When CaFeF5 (P21/c) is calculated with r²SCAN+U, the bulk modulus is 56 GPa.
We ran DFT-r2SCAN on TiTaAl6 (P4/mmm) and found that its bulk modulus is 129 GPa.
When CsNa2FeO3 (Cmcm) is calculated with r²SCAN+U, the bulk modulus is 55 GPa.
We ran r²SCAN+rVV10 on tetragonal InTe (I4/mcm) and found that its bulk modulus is 25 GPa. Experimentally, it has a bulk modulus of 28.7 GPa (high-pressure diffraction).
We ran DFT-r2SCAN on ZrW3N4 (Pm-3m) and found that its bulk modulus is 344 GPa.
When Freon 12 (Fdd2) is calculated with r²SCAN+rVV10, the bulk modulus is 9 GPa.
We ran r²SCAN+U on FeIrO4 (I4_1md) and found that its bulk modulus is 225 GPa.
When Ga4Al2O9 (P-3c1) is calculated with DFT-r2SCAN, the bulk modulus is 242 GPa.
When calcium metavanadate (C2/m) is calculated with DFT-r2SCAN, the bulk modulus is 61 GPa. In the lab, CaV2O6 (C2/m) shows a bulk modulus of 49.1 GPa (powder, high-pressure synchrotron X-ray diffraction).
We ran DFT-r2SCAN on LaNi2Al3 (Cmcm) and found that its bulk modulus is 105 GPa.
When Sc3In2Te6 (C2/m) is calculated with DFT-r2SCAN, the bulk modulus is 33 GPa.
When manganese mononitride (F-43m) is calculated with r²SCAN+rVV10, the bulk modulus is 161 GPa. Measurements on MnN (I4/mmm) find a bulk modulus of 173 GPa (powder, X-ray diffraction in a diamond anvil cell).
When InAsSe (Pnma) is calculated with r²SCAN+rVV10, the bulk modulus is 23 GPa.
We ran r²SCAN+rVV10 on Rb2CaF4 (I4/mmm) and found that its bulk modulus is 44 GPa.
We ran DFT-r2SCAN on Heusler Ni2FeSi (Fm-3m) and found that its bulk modulus is 213 GPa.
We ran DFT-r2SCAN on SrY2F8 (C2/m) and found that its bulk modulus is 90 GPa.
When scheelite-type sodium yttrium double molybdate (I-4) is calculated with DFT-r2SCAN, the bulk modulus is 85 GPa.
When La2GdO3 (P-3m1) is calculated with DFT-r2SCAN, the bulk modulus is 135 GPa.
When Ca2GaGeN (P2_1/m) is calculated with DFT-r2SCAN, the bulk modulus is 61 GPa.
When CrMoF6 (R-3) is calculated with r²SCAN+U, the bulk modulus is 32 GPa.
We ran DFT-PBEsol on V6SnSi (Pm-3) and found that its bulk modulus is 190 GPa.
When ThNiPb (F-43m) is calculated with DFT-r2SCAN, the bulk modulus is 100 GPa.
We ran DFT-r2SCAN on delafossite CuScO2 (R-3m) and found that its bulk modulus is 150 GPa.
When CuTaO3 (C2/m) is calculated with r²SCAN+U, the bulk modulus is 63 GPa.
When Sr2(O2)F2 (C2/m) is calculated with r²SCAN+rVV10, the bulk modulus is 80 GPa.
When tantalum tetratelluride (P4/mcc) is calculated with r²SCAN+rVV10, the bulk modulus is 43 GPa.
When D019 Fe3Ge (P63/mmc) is calculated with DFT-r2SCAN, the bulk modulus is 141 GPa.
When LiTcO4 (P21/c) is calculated with r²SCAN+rVV10, the bulk modulus is 27 GPa.
When Fe10GaB3 (Fm-3m) is calculated with DFT-r2SCAN, the bulk modulus is 186 GPa.
We ran DFT-r2SCAN on Rb2K5O2Br3 (I4/mmm) and found that its bulk modulus is 19 GPa.
When CuGaGeS4 (I-4) is calculated with r²SCAN+rVV10, the bulk modulus is 56 GPa.
We ran DFT-r2SCAN on CaMg2N2 (P-3m1) and found that its bulk modulus is 111 GPa.